Calculated properties

Task: estimate the MACE-MPA-0 (machine-learned potential) result for orthorhombic Fe1 Ni3 in Pmmn.
Answer: average volume per atom 11.1 Å3/atom
Experiment gives Fe1 Ni3 (Pm-3m) a volume of 11.14 Å³/atom (diffraction).

Q: What does PBEsol give for tetragonal Sn1 Te2 Zn1 in P4/mmm?
A: The average volume per atom is 27.0 Å3/atom.

Q: What does PBEsol give for rock-salt RbF in Fm-3m?
A: The average volume per atom is 22.1 Å3/atom.
Measurements on it find a volume of 22.43 Å³/atom (diffraction).

Task: estimate the PBE result for tetragonal K1 La1 O6 Zr2 in P4/mmm.
Answer: average volume per atom 14.3 Å3/atom

Q: What does PBEsol give for tetragonal ordered In0.75Ga0.25Se in I422?
A: The average volume per atom is 25.3 Å3/atom.

Task: estimate the PBE result for In4Al2As3Sb3 in Cm.
Answer: average volume per atom 30.5 Å3/atom

Q: What does PBEsol give for cubic Se3 Te1 in Im-3m?
A: The average volume per atom is 24.0 Å3/atom.

Task: estimate the PBE+D3(BJ) result for rhombohedral ordered ZnSn0.5Ge0.5S3 in R3.
Answer: average volume per atom 19.0 Å3/atom

Q: What does rev-vdW-DF2 give for I-Cu2WS4 in I-42m?
A: The average volume per atom is 21.1 Å3/atom.

Task: estimate the optB88-vdW result for cubic Mg2Sn.
Answer: average volume per atom 26.3 Å3/atom
In experiments on it, the volume is 25.80 Å³/atom (diffraction).

Q: What does PBEsol give for wurtzite ZnSe in P63mc?
A: The average volume per atom is 22.4 Å3/atom.
When ZnSe (P63mc) is measured, the volume is 22.39 Å³/atom (diffraction).

Q: What does MACE-MPA-0+D3(BJ) (machine-learned potential) give for Sc2InCu3O6 in C2/m?
A: The average volume per atom is 13.3 Å3/atom.

Task: estimate the PBE result for tetragonal ordered Ba0.75Sr0.25FI in I4mm (remark: doubtful).
Answer: average volume per atom 31.5 Å3/atom

Task: estimate the PET-OMat-S (machine-learned potential) result for tetragonal Nb1 Ru2 Ti1 in P4/mmm.
Answer: average volume per atom 15.3 Å3/atom

Q: What does MACE-MPA-0 (machine-learned potential) give for hexagonal C2 Si1 Ti1 in P63mc?
A: The average volume per atom is 11.6 Å3/atom.

Q: What does PET-MAD-S 1.6 (machine-learned potential) give for rhombohedral Bi1 Cd1 Sb1 Sn1 in R3m?
A: The average volume per atom is 36.7 Å3/atom.

Q: What does SevenNet-0 (machine-learned potential) give for orthorhombic B2 Co1 Mn1 in Pmc21?
A: The average volume per atom is 8.0 Å3/atom.

Task: estimate the PBE+D3(BJ) result for monoclinic Ga3 In3 Se5 Te1 in Cm.
Answer: average volume per atom 27.8 Å3/atom

Task: estimate the LDA result for cubic perovskite CsCaBr3 in Pm-3m.
Answer: average volume per atom 34.2 Å3/atom

Task: estimate the r²SCAN+rVV10 result for tetragonal O4 Pb3 Sn1 in I4mm.
Answer: average volume per atom 19.2 Å3/atom

Q: What does PBEsol give for orthorhombic Br1 In2 P1 in Pmn21?
A: The average volume per atom is 26.6 Å3/atom.

Task: estimate the SevenNet-l3i5+D3(BJ) (machine-learned potential) result for Bi2SSeTe in R3m.
Answer: average volume per atom 28.8 Å3/atom

Q: What does rigid-ion Morse (force field) give for tetragonal ordered Ti0.5Zr0.5O2 in P-421m?
A: The average volume per atom is 11.6 Å3/atom.

Q: What does PBEsol give for CuInW2O8 in C2/c?
A: The average volume per atom is 11.5 Å3/atom.
When it is measured, the volume is 11.68 Å³/atom (diffraction).